DFT results

At the PBEsol level, Ca3In2O6 (space group I4/mmm) (at 6 GPa) shows a volume of 13.7 Å³/atom.
According to r2SCAN, Zr6MnSn2 (space group P-62m) (at 2 GPa) has a volume of 21.1 Å³/atom.
At the PBEsol level, TaMo6 (space group Fmmm) shows a volume of 15.6 Å³/atom.
According to PET-OMat-S (machine-learned potential), mercuric sulfide (HgS) (space group R3m) has a volume of 27.0 Å³/atom. Measurements on HgS (F-43m) find a volume of 25.05 Å³/atom (diffraction).
According to SevenNet-0+D3(BJ) (machine-learned potential), Pb2AlNbO6 (space group Fm-3m) (+2.4% uniaxial strain along [110]) has a volume of 12.4 Å³/atom.
According to r2SCAN, ZrPt7 (space group Fm-3m) has a volume of 15.8 Å³/atom.
According to PBEsol, ZrV2C2 (space group Immm) has a volume of 12.0 Å³/atom.
At the LDA level, HfTaAl (space group P63/mmc) shows a volume of 17.5 Å³/atom.